orthorhombic Sc₈Si₄CN (Cmmm) was studied in r2SCAN meta-GGA, where its calculated density equals 3.193 g/cm³, its average nearest-neighbor distance equals 2.370 Å, its lattice parameter a equals 6.052 Å, its lattice parameter b equals 14.14 Å, its c-axis length equals 6.051 Å and its average bond length from N to its 6 closest atoms equals 2.196 Å.
The (100) facet of tetragonal Al₃B₂As₅ (I4̄m2) (3.7 Å thick) was studied in HSE06 hybrid DFT, where its calculated minimum direct band gap equals 2.146 eV.
Phosphorus replacing sulfur in monoclinic Cu₂B₂SSe₃ (C2) (1/4 substitution) was studied in r²SCAN+D4, where its substitution energy equals 0.98 eV.
Within WC, a neutral silver monovacancy in cubic ScAg₂In (Fm3̄m) (64-atom supercell, referenced to the pure elements) (remark: doubtful: it includes the strain energy of another functional's geometry) is found to have an E_f of 0.90 eV.
Iridium replacing rhodium (next to 4 Mg and 4 Y) in trigonal MgY₂Rh₃ (P3̄m1) (1/18 substitution) was studied in HSE06 hybrid DFT, where its DOS near E_F (about ±0.4 eV) equals 0.262 states/eV per atom.
Within DFT (PBEsol), phosphorus replacing tellurium (next to 4 Te) in monoclinic BiSbTe₃ (C2/m) (16.7% P doping) is found to have a lattice parameter a of 18.66 Å, a lattice parameter b of 4.232 Å, a c-axis length of 7.681 Å, a doped-site bond distance d_avg, averaged over the 4 nearest neighbours of 2.789 Å and an atomic volume change ΔΩ/Ω_0 of -6.228 %.
A sheet of Hf2TiS4Se2 (C2/m) (1 layer) was studied in optPBE-vdW (remark: doubtful: it includes the strain energy of another functional's geometry), where its formation enthalpy equals -1.46 eV per atom.
Within DFT (PBEsol), tetragonal MgTaNi₂ (P4/mmm) is found to have a formation enthalpy of -0.19 eV per atom.
A film, in (111) orientation, of CoPt₃ (thickness ~11 Å, Fe replacing the outermost Co atoms) was studied in HSE06 hybrid DFT, where its E_vac − E_F equals 5.24 eV.
trigonal Rh₅Co₈Ni₃ (P3m1) was studied in DFT (PBEsol), where its elastic tensor component C13 equals 142.1 GPa, its elastic tensor component C33 equals 443.4 GPa, its elastic tensor component C44 equals 93.86 GPa, its maximum local spin moment equals 1.855 μ_B and its Poisson's ratio from the Hill-averaged bulk and shear moduli equals 0.295.
Within DFT (PBEsol), the (010) surface of CoPdNi3 (Cm) (3.8 Å film) is found to have a DOS near E_F (about ±0.2 eV) of 1.562 states/eV per atom, an electron spin polarization in an energy window around E_F of -77.43 % and a maximum local spin moment of 2.044 μ_B.
Within BEEF-vdW, hafnium replacing tantalum in monoclinic Ta₂PdSe₆ (C2/m) (1/6 substitution) is found to have a DOS near E_F (about ±0.4 eV) of 0.250 states/eV per atom.
Within PET-OMat-S (machine-learned potential), orthorhombic Ba₂AuSe (Pmmn) is found to have an atomic volume of 38.0 Å3/atom.
SnGeSeTe (Pm) was studied in r²SCAN+rVV10, where its harmonic average of the effective mass of holes over crystal directions equals 0.244 m_0.
The (100) facet of orthorhombic KPbF₂Br (Cmcm) (5.9 Å thick) was studied in vdW-DF-cx, where its conduction band minimum below the vacuum level equals 2.52 eV.
Within HSE06 hybrid DFT, tetragonal PtAl₅ (I4/mcm) is found to have a DOS near E_F (about ±0.4 eV) of 0.196 states/eV per atom.
Sb6S4Te5 (C2/m) was studied in rev-vdW-DF2, where its calculated band-gap energy equals 0.36 eV.
Bromine replacing fluorine in rhombohedral PdPbF₆ (R3̄) (1/24 substitution) was studied in HSE06 hybrid DFT, where its calculated largest eigenvalue gap in the neighborhood of the Fermi level equals 2.891 eV and its calculated E_gap (HOMO-LUMO) equals 2.891 eV.
The (100) facet of tetragonal NpPd₂Ge₂ (I4/mmm) (4.1 Å thick) was studied in HISS, where its E_vac − E_F equals 4.37 eV.
Within optB88-vdW, an isolated sheet of monoclinic TaW₄S₈Se₂ (Cm) (1-layer slab) (remark: doubtful: it includes the strain energy of another functional's geometry) is found to have a formation enthalpy of -0.90 eV per atom.
Within r²SCAN+D3(BJ), a neutral N interstitial in Ag7Cu (Fm-3m) (32-atom cell) is found to have a DOS near E_F (about ±0.4 eV) of 0.299 states/eV per atom.
orthorhombic NaHSe (Ama2) was studied in AFQMC, where its cohesive energy equals 2.723 eV per atom.
The (010) facet of orthorhombic Au₄CuGa (Cmmm) (10.9 Å thick) was studied in DFT (PBEsol), where its E_vac − E_F equals 5.03 eV.
Manganese replacing copper in tetragonal HfCuAl₅ (P4/mmm) (1/4 substitution) was studied in r2SCAN meta-GGA, where its lattice parameter a equals 4.128 Å, its c-axis length equals 6.703 Å, its doped-site bond distance d_avg, averaged over the 8 nearest neighbours equals 2.420 Å and its atomic volume change ΔΩ/Ω_0 equals -0.549 %.
Within DFT (PBEsol), N substituting for O (next to 1 Mo) in MoO3 (Pnna) (1 in 24) is found to have a net spin magnetization integrated over the cell of 1 μ_B and a maximum local spin moment of 0.422 μ_B.
monoclinic Ga₂Al₆N₅P₃ (Cm) was studied in DFT-LDA, where its DOS near E_F (about ±0.4 eV) equals 0.091 states/eV per atom.
Within HSE06 hybrid DFT, the (010) facet of orthorhombic Ba₂HfOS₃ (Immm) (7.5 Å thick) is found to have an ionization energy of 4.37 eV.
Within BEEF-vdW, molybdenum replacing tin in pyrite-type SnO₂ (25% Mo doping) is found to have a net spin magnetization integrated over the cell of 1.984 μ_B and a maximum local spin moment of 1.618 μ_B.
Within r2SCAN meta-GGA, the (112̄0) facet of hexagonal Hf₄GeC₂Bi (P6̄m2) (6.7 Å thick) is found to have an E_vac − E_F of 3.66 eV.
Within HSE06 hybrid DFT, a neutral iodine monovacancy in rhombohedral Ca₄N₂ClI (R3̄m) (supercell size: 32 atoms) (remark: doubtful: the run may have ended in a false, metastable or unconverged electronic or spin state) is found to have a calculated largest eigenvalue gap in the neighborhood of the Fermi level of 1.732 eV, a calculated E_gap (HOMO-LUMO) of 0.000 eV and a net spin magnetization integrated over the cell of 0.500 μ_B.
Within DFT (PBEsol), iron replacing manganese (next to 1 Ag, 5 Mn and 8 Pd) in tetragonal Mn₄Pd₅Ag (P4/mmm) (12.5% Fe doping) (remark: not the ground state) is found to have a DOS near E_F (about ±0.4 eV) of 0.538 states/eV per atom, an electron spin polarization in an energy window around E_F of -44.73 %, a net spin magnetization integrated over the cell of 34.6 μ_B and a maximum local spin moment of 3.969 μ_B.
rhombohedral CuFeSb (R3̄m) was studied in r2SCAN meta-GGA, where its DOS near E_F (about ±0.4 eV) equals 0.597 states/eV per atom, its electron spin polarization in an energy window around E_F equals -35.98 % and its maximum local spin moment equals 2.424 μ_B. When CuFeSb (P4/nmm) is measured, the ordered moment is 1.5 μB (for Fe, neutron powder diffraction).